Calculated properties

Tm-Mg compound TmMg<sub>3</sub> [Pm-3m, #221]; SevenNet-l3i5 (machine-learned potential); mean atomic volume: 24.8 Å³/atom
Ag<sub>2</sub>B<sub>2</sub>S<sub>3</sub>Se [C2, #5], ordered, space group C2, 54% unlike pairs; PET-OMat-S+D3(BJ) (machine-learned potential); mean atomic volume: 16.3 Å³/atom
SnH<sub>2</sub>F<sub>2</sub> [C2/c, #15], at 1 gigapascals; rev-vdW-DF2; mean atomic volume: 12.2 Å³/atom
scotlandite (lead sulfite); r2SCAN; mean atomic volume: 14.7 Å³/atom; vs measured: volume 14.77 Å³/atom (diffraction)
Pb<sub>6</sub>GeSi<sub>5</sub> [P3m1, #156]; PBEsol; mean atomic volume: 29.6 Å³/atom
zirconium dioxide (ZrO<sub>2</sub>) [P4<sub>2</sub>/nmc, #137]; PBEsol; mean atomic volume: 11.0 Å³/atom; vs measured: volume 11.16 Å³/atom (diffraction)
GaAl2B2Sb5 [R3m], at 6 GPa; PBEsol; mean atomic volume: 22.6 Å³/atom
Cd<sub>2</sub>Al<sub>2</sub>SiGeO<sub>8</sub>F<sub>2</sub> [C2, #5]; r2SCAN; mean atomic volume: 10.9 Å³/atom
rubidium silver bismuth bromide (Rb<sub>2</sub>AgBiBr<sub>6</sub>) [Fm-3m, #225]; PBEsol; mean atomic volume: 34.7 Å³/atom
K<sub>4</sub>InBrCl<sub>4</sub> [Cm, #8], (001) plane strained biaxially by +1.2%; CHGNet 0.3.0 (machine-learned potential); mean atomic volume: 34.1 Å³/atom
vanadium titanium carbide (V<sub>4</sub>TiC<sub>5</sub>) [R-3m, #166]; r2SCAN; mean atomic volume: 9.1 Å³/atom
Ba-Ca-Zn-Ga compound BaCa<sub>2</sub>Zn<sub>2</sub>Ga<sub>2</sub> [R-3m, #166]; PET-OMat-S (machine-learned potential); mean atomic volume: 27.4 Å³/atom